[DD-RSH-CAM] Ba2In2O5 (Pmm2), neutral O vacancy (site 2 of 4), 36-atom cell (remark: doubtful): calculated largest spacing between adjacent energy levels near the Fermi level = 1.378 eV [experimental value: Ba2In2O5 (Ima2): optical gap = 2.94 eV (at an unstated temperature, by diffuse reflectance spectroscopy, on a polycrystal)]
[GW (G0W0@r2SCAN)] Ba₂Sc₂O₅ (#8), fluorine-for-oxygen substitution (4-fold site), 1 in every 20 substituted (remark: doubtful: the cell, or its vacuum, may be too small for this result): calculated largest spacing between adjacent energy levels near the Fermi level = 1.683 eV, calculated energy of the lowest unoccupied state relative to the highest occupied state = 1.683 eV
[r2SCAN meta-GGA] elpasolite-type K₂LiFeF₆, chlorine-for-fluorine substitution, 1 in every 24 substituted: calculated largest spacing between adjacent energy levels near the Fermi level = 2.292 eV, calculated energy of the lowest unoccupied state relative to the highest occupied state = 2.292 eV
[GGA-PBEsol] BaGd₂O₄ (#227), neutral barium-site vacancy, supercell of 28 atoms: calculated largest spacing between adjacent energy levels near the Fermi level = 2.879 eV, calculated energy of the lowest unoccupied state relative to the highest occupied state = 0.000 eV
[DFT-LDA] Sr₂AlNbO₆ (#225): calculated largest spacing between adjacent energy levels near the Fermi level = 2.976 eV, calculated energy of the lowest unoccupied state relative to the highest occupied state = 2.976 eV
[WC] Si₂CN₄ (#7): calculated largest spacing between adjacent energy levels near the Fermi level = 4.231 eV, calculated energy of the lowest unoccupied state relative to the highest occupied state = 4.231 eV
[HSE06 hybrid DFT] Mg₃Cd₂HgTe₆ (#8), neutral tellurium-site vacancy (site 6 of 6), supercell of 36 atoms: calculated largest spacing between adjacent energy levels near the Fermi level = 1.755 eV, calculated energy of the lowest unoccupied state relative to the highest occupied state = 1.755 eV
[HSE06 hybrid DFT] K₂H₆PbO₆ (#148), phosphorus-for-oxygen substitution, 1 in every 24 substituted: calculated largest spacing between adjacent energy levels near the Fermi level = 2.212 eV, calculated energy of the lowest unoccupied state relative to the highest occupied state = 2.212 eV, net spin magnetic moment per cell = 1 μB
[r2SCAN0] MgPb₃S₄ (#166): calculated largest spacing between adjacent energy levels near the Fermi level = 1.595 eV, calculated energy of the lowest unoccupied state relative to the highest occupied state = 1.595 eV
[HSE06 hybrid DFT] BaCaAg₂As₂ (#164): calculated largest spacing between adjacent energy levels near the Fermi level = 0.512 eV, calculated energy of the lowest unoccupied state relative to the highest occupied state = 0.512 eV
[HSE06 hybrid DFT] RbKAuSb (#40), neutral antisite rubidium on the potassium sublattice, supercell of 32 atoms: calculated largest spacing between adjacent energy levels near the Fermi level = 1.598 eV, calculated energy of the lowest unoccupied state relative to the highest occupied state = 1.598 eV
[HSE06 hybrid DFT] LiZn₂GaO₄ (#121), neutral lithium-site vacancy, supercell of 32 atoms: calculated largest spacing between adjacent energy levels near the Fermi level = 2.904 eV, calculated energy of the lowest unoccupied state relative to the highest occupied state = 0.000 eV, net spin magnetic moment per cell = 1 μB, largest local spin magnetic moment μ_spin = 0.213 μB
[GGA-PBEsol] tetragonal KNbO₃, chromium-for-niobium substitution, 25% Cr-doped: calculated largest spacing between adjacent energy levels near the Fermi level = 0.250 eV, calculated energy of the lowest unoccupied state relative to the highest occupied state = 0.250 eV
[HSE06 hybrid DFT] Li2BF5 (Fddd), Si substituting for B, 1 in 4: calculated largest spacing between adjacent energy levels near the Fermi level = 3.572 eV, calculated energy of the lowest unoccupied state relative to the highest occupied state = 3.443 eV, net spin magnetic moment per cell = 1 μB, largest local spin magnetic moment μ_spin = 0.299 μB
[r2SCAN meta-GGA] SnGe₆Se₃Te₄ (#8): calculated largest spacing between adjacent energy levels near the Fermi level = 0.323 eV, calculated energy of the lowest unoccupied state relative to the highest occupied state = 0.323 eV
[GGA-PBEsol] K2AuSb (Cmcm), neutral K interstitial, 32-atom cell: calculated largest spacing between adjacent energy levels near the Fermi level = 0.864 eV, calculated energy of the lowest unoccupied state relative to the highest occupied state = 0.000 eV
[r2SCAN meta-GGA] NiAs-type BaO: calculated largest spacing between adjacent energy levels near the Fermi level = 2.895 eV, calculated energy of the lowest unoccupied state relative to the highest occupied state = 2.895 eV [experimental value: BaO (Fm-3m): band gap = 3.95 eV]
[HISS] PtTeCl₂, sheet: calculated largest spacing between adjacent energy levels near the Fermi level = 2.676 eV, calculated energy of the lowest unoccupied state relative to the highest occupied state = 2.676 eV
[MN15] Hg5ZnSeTe5 (P1), S substituting for Te (site 2 of 5), 1 in 15 (remark: doubtful: the k-mesh, or the interpolation on it, may be too coarse): calculated largest spacing between adjacent energy levels near the Fermi level = 1.453 eV, calculated energy of the lowest unoccupied state relative to the highest occupied state = 1.453 eV
[HSE06 hybrid DFT] Zn₃Ta₂O₈ (#15), boron-for-zinc substitution (site 2 of 2), 1 in every 6 substituted: calculated largest spacing between adjacent energy levels near the Fermi level = 3.709 eV, calculated energy of the lowest unoccupied state relative to the highest occupied state = 1.167 eV, net spin magnetic moment per cell = 1 μB, largest local spin magnetic moment μ_spin = 0.391 μB [experimental value: undoped Zn3Ta2O8 (C2/c): band gap = 4.5 eV (powder, UV-Vis diffuse reflectance)]
[HSE06 hybrid DFT] Cd₄Zn₄S₅Te₃ (#156), selenium-for-sulfur substitution (site 5 of 5), 1 in every 15 substituted: calculated largest spacing between adjacent energy levels near the Fermi level = 0.654 eV, calculated energy of the lowest unoccupied state relative to the highest occupied state = 0.654 eV
[r2SCAN0] SnGe₁₅ (#8): calculated largest spacing between adjacent energy levels near the Fermi level = 0.864 eV, calculated energy of the lowest unoccupied state relative to the highest occupied state = 0.864 eV
[r2SCAN meta-GGA] Gd₂V₂O₇ (#2), neutral vanadium-site vacancy (4-fold site), supercell of 44 atoms (remark: not the ground state): calculated largest spacing between adjacent energy levels near the Fermi level = 1.409 eV, calculated energy of the lowest unoccupied state relative to the highest occupied state = 0.267 eV
[DD-RSH-CAM] Zr2TiGeO8 (Cmmm), N substituting for O (next to 1 Ge and 2 Zr), 1 in 32: calculated largest spacing between adjacent energy levels near the Fermi level = 3.694 eV, calculated energy of the lowest unoccupied state relative to the highest occupied state = 3.694 eV, net spin magnetic moment per cell = 1 μB, largest local spin magnetic moment μ_spin = 0.698 μB
[SCAN+rVV10] stibnite Sb2S3 (Pnma), V substituting for Sb (3-fold site), 12.5% V: calculated largest spacing between adjacent energy levels near the Fermi level = 0.593 eV, calculated energy of the lowest unoccupied state relative to the highest occupied state = 0.593 eV [experimental value: undoped Sb2S3 (orthorhombic, Pnma): band gap = 1.72 eV (298 K, direct)]
[GGA-PBEsol] Sn₂GeSiO₈ (#44), neutral oxygen interstitial, supercell of 36 atoms: calculated largest spacing between adjacent energy levels near the Fermi level = 1.926 eV, calculated energy of the lowest unoccupied state relative to the highest occupied state = 1.926 eV
[HSE06 hybrid DFT] InGaAl₄Sb₆ (#6), neutral antisite indium on the antimony sublattice (site 6 of 6), supercell of 48 atoms (remark: doubtful: the k-mesh, or the interpolation on it, may be too coarse): calculated largest spacing between adjacent energy levels near the Fermi level = 0.866 eV
[HSE06 hybrid DFT] GaBPAs (R3m), Sn substituting for Ga, under -1.2% of biaxial strain in the (0001) plane (on the ordered crystal's own axes), 1 in 7: calculated largest spacing between adjacent energy levels near the Fermi level = 0.865 eV, calculated energy of the lowest unoccupied state relative to the highest occupied state = 0.000 eV
[HSE06 hybrid DFT] orthorhombic ZnGeN₂, tungsten-for-germanium substitution, 1 in every 8 substituted: calculated largest spacing between adjacent energy levels near the Fermi level = 2.340 eV, calculated energy of the lowest unoccupied state relative to the highest occupied state = 0.391 eV, net spin magnetic moment per cell = 2 μB, largest local spin magnetic moment μ_spin = 0.959 μB [experimental value: undoped ZnGeN2 (beta-NaFeO2-type orthorhombic, Pna21): band gap = 3.4 eV (powder, UV-vis diffuse reflectance)]
[r2SCAN meta-GGA] Cd₇S₃SeTe₃ (#160), neutral tellurium-site vacancy (site 3 of 3), supercell of 42 atoms: calculated largest spacing between adjacent energy levels near the Fermi level = 0.583 eV, calculated energy of the lowest unoccupied state relative to the highest occupied state = 0.583 eV
[r2SCAN+D3(BJ)] In₄Al₃P₆As (#160), tin-for-indium substitution (site 1 of 4), 1 in every 12 substituted: calculated largest spacing between adjacent energy levels near the Fermi level = 1.191 eV, calculated energy of the lowest unoccupied state relative to the highest occupied state = 0.000 eV
[GGA-PBEsol] CaTiGeO₅ (#15), indium-for-titanium substitution, 1 in every 4 substituted: calculated largest spacing between adjacent energy levels near the Fermi level = 3.089 eV, calculated energy of the lowest unoccupied state relative to the highest occupied state = 0.000 eV